{"formula": "ZnSi2PN5 (110)", "sg": "Cmc21", "xc": "r²SCAN", "valence band maximum below the vacuum level [eV]": 5.9}
{"formula": "ZnSe", "sg": "Amm2", "xc": "r2SCAN+rVV10", "magnetic moment [Bohr magnetons per atom]": 0.0}
{"formula": "BiTeSe3 (113)", "sg": "P21/m", "xc": "r2SCAN+rVV10", "E_vac − EF [eV]": 4.4}
{"formula": "Hf4TiSnC4", "sg": "P63mc", "xc": "r²SCAN", "magnetic moment [Bohr magnetons per atom]": 0.0}
{"formula": "Ni2ZnAl", "sg": "Fm-3m", "xc": "r²SCAN", "volumetric mass density [g/cm^3]": 7.47, "signed distance to the hull of all other phases (positive above) [meV/atom]": 7, "cohesive energy (E_coh) [eV per atom]": 4.05, "total DOS at the Fermi energy [per eV per atom]": 0.50}
{"formula": "BaSe2", "sg": "C2/c", "xc": "full matrix elements in PBEsol, on HSE06's bands", "remark": "not converged", "full-matrix-element electron mobility [cm2/V·s]": 31}
{"formula": "Au2InGaTe4", "sg": "Pccm", "xc": "r²SCAN", "K0 [GPa]": 16}
{"formula": "BaHf(BO3)2 (10-14)", "sg": "R-3", "xc": "r²SCAN", "surface formation energy [J/m2]": 0.8}
{"formula": "SrC6F", "sg": "P-6m2", "xc": "r²SCAN", "minimum over directions of the r2SCAN phonon-limited resistivity ρ at 300 K [uOhm cm]": 4.75, "resistivity anisotropy ρ_max/ρ_min (r2SCAN)": 13.63, "electrical resistivity due to phonon scattering at 77 K, calculated with Ziman's formula and the r2SCAN functional [uOhm cm]": 0.95, "temperature coefficient of the phonon-limited resistivity at 300 K in r2SCAN [% per K]": 0.577, "r2SCAN Drude scattering time τ at 300 K [fs]": 30.0, "plasma energy ħω_p (r2SCAN) [eV]": 4.87}
{"formula": "POF3", "sg": "P-3m1", "xc": "r2SCAN+rVV10", "cell volume per atom [Å³/atom]": 14}
{"formula": "GaGe2Si4As", "sg": "C2/m", "case": "temperature: 300", "xc": "Boltzmann equation in PET-MAD, on a structure that the potential relaxed and DFT didn't", "remark": "without scattering by electrons", "mean lattice thermal conductivity κL at 300 K (BTE, machine learning potential) [W m-1 K-1]": 52.20, "κL along the highest-κL direction (BTE, MLIP, 300 K) [W m-1 K-1]": 56.51, "phonon thermal conductivity κph in the direction where it is lowest, from the Boltzmann equation with an ML potential at 300 K [W m-1 K-1]": 45.07, "max/min LTC anisotropy at 300 K (MLIP-BTE)": 1.25, "directionally averaged lattice thermal conductivity κL of the isotopically pure crystal at 300 K from the phonon BTE with an ML potential [W m-1 K-1]": 56.22, "lattice contribution to the a-axis thermal conductivity at 300 K (MLFF + BTE) [W m-1 K-1]": 56.46}
{"formula": "BeGaBO4", "sg": "I-4", "xc": "HSE06", "cell volume per atom [Å³/atom]": 9}
{"formula": "scheelite-type SrMoO4", "xc": "r²SCAN", "cell volume per atom [Å³/atom]": 15, "measured": "volume 14.55 Å³/atom (diffraction)"}
{"formula": "HfTaW2C", "sg": "P4/mmm", "xc": "r2SCAN, intrinsic part, bands filled at 300 K", "r²SCAN intrinsic SHC for a spin current polarized along its flow direction [ħ/e S/cm]": 450, "σSH (r2SCAN) [ħ/e S/cm]": -889}
{"formula": "ZnMnS2", "sg": "P-4m2", "case": "temperature: 300", "xc": "r²SCAN", "r2SCAN BTE 4ph share of heat-carrying phonon scattering at T = 300 K [%]": 24.0, "phonon MFP at 50% of cumulative κL at 300 K from the Boltzmann transport equation with r2SCAN [nm]": 255.1}
{"formula": "Nb2ReB2 (201)", "sg": "P4/mbm", "xc": "PBEsol", "surface formation energy [J/m2]": 3.3}